Simulation summary

Task: estimate the PBE result for CaCO3 (Pnma, No. 62) (+2% uniaxial strain parallel to [001]).
Answer: volume per atom 13.0 Å³ per atom
As measured, unstrained CaCO3 (Pnma) has a volume of 12.52 Å³/atom (diffraction).

Task: estimate the LDA result for the Cd-Ag compound CdAg (Pm-3m, No. 221).
Answer: volume per atom 17.3 Å³ per atom
Experiment gives it a volume of 18.46 Å³/atom (diffraction).